First-principles data

Ca2 H1 I1 O6 (#1) was studied in r²SCAN, where its E$_{form}$ equals -1.73 eV atom⁻¹.

Within r²SCAN+rVV10, Cu$_3$TaTe$_4$ (copper tantalum telluride) (#215) is found to have an E$_{form}$ of -0.29 eV atom⁻¹.

Within r²SCAN, UWO$_6$ (uranium tungsten oxide) (#148) is found to have an E$_{form}$ of -2.72 eV atom⁻¹.

C1 K2 O3 (#59) was studied in r²SCAN, where its E$_{form}$ equals -1.89 eV atom⁻¹. In the lab, C1 K2 O3 (P21/c) shows a formation enthalpy of -1151 kJ/mol (298 K).

GdCuGa$_3$ intermetallic (#107) was studied in r²SCAN+rVV10, where its E$_{form}$ equals -0.55 eV atom⁻¹.

Within r²SCAN+U, Rb$_3$Fe$_4$Cl$_{12}$ (rubidium iron chloride) (#148) is found to have an E$_{form}$ of -1.49 eV atom⁻¹.

ReTiBa4O8 (Cmmm) was studied in r²SCAN, where its E$_{form}$ equals -2.89 eV atom⁻¹.

NaTlW2O8 (I-4) was studied in r²SCAN, where its E$_{form}$ equals -1.98 eV atom⁻¹.

Si6C8N3F15 (P3) was studied in r²SCAN+rVV10, where its E$_{form}$ equals -2.17 eV atom⁻¹.

Within r²SCAN, C4 Cu1 N3 (#46) is found to have an E$_{form}$ of 0.43 eV atom⁻¹.

Within GGA-PBE, La$_2$InGe$_2$ (lanthanum indium germanide) (#127) is found to have an E$_{form}$ of -0.77 eV atom⁻¹.

Within r²SCAN+rVV10, LiFe$_2$RuO$_6$ (lithium iron ruthenium oxide) (#146) is found to have an E$_{form}$ of -1.60 eV atom⁻¹.

CaSnGeO5 (C2/c) was studied in r²SCANh, where its E$_{form}$ equals -2.31 eV atom⁻¹.

Within r²SCAN, NaMgAlO$_3$ (sodium magnesium aluminum oxide) (#12) is found to have an E$_{form}$ of -2.81 eV atom⁻¹.

RbIrF$_5$ (rubidium iridium fluoride) (#123) was studied in r²SCAN, where its E$_{form}$ equals -2.11 eV atom⁻¹.

Within r²SCAN+U, MnMo$_5$O$_{12}$ (manganese molybdenum oxide) (#2) is found to have an E$_{form}$ of -2.03 eV atom⁻¹.

Within r²SCAN, Ca$_2$Tb$_3$Si$_3$ (calcium terbium silicide) (#193) (non-spin-polarized) is found to have an E$_{form}$ of -0.66 eV atom⁻¹.

hexagonal Nd(OH)$_3$ (non-spin-polarized) was studied in r²SCAN+rVV10, where its E$_{form}$ equals -2.11 eV atom⁻¹. Measurements on Nd(OH)3 (P63/m) find a formation enthalpy of -1403 kJ/mol (powder, 298.15 K, solution calorimetry).

AgCd intermetallic (#71) was studied in r²SCAN, where its E$_{form}$ equals 0.01 eV atom⁻¹. In the lab, AgCd (Pm-3m) shows a formation enthalpy of -18 kJ/mol.

Rb2NaLaSb2 (P-4m2) was studied in r²SCAN, where its E$_{form}$ equals -0.87 eV atom⁻¹.

Within r²SCAN+U, NaTiF$_3$ (sodium titanium fluoride) (#70) is found to have an E$_{form}$ of -3.13 eV atom⁻¹.

Tl6Mo2O9 (Fm-3m) (no spin) was studied in r²SCAN, where its E$_{form}$ equals -1.41 eV atom⁻¹.

half-Heusler ZrIrSb was studied in r²SCAN+rVV10, where its E$_{form}$ equals -1.09 eV atom⁻¹.

Within r²SCAN, CsGd$_2$F$_7$ (cesium gadolinium fluoride) (#65) is found to have an E$_{form}$ of -4.11 eV atom⁻¹.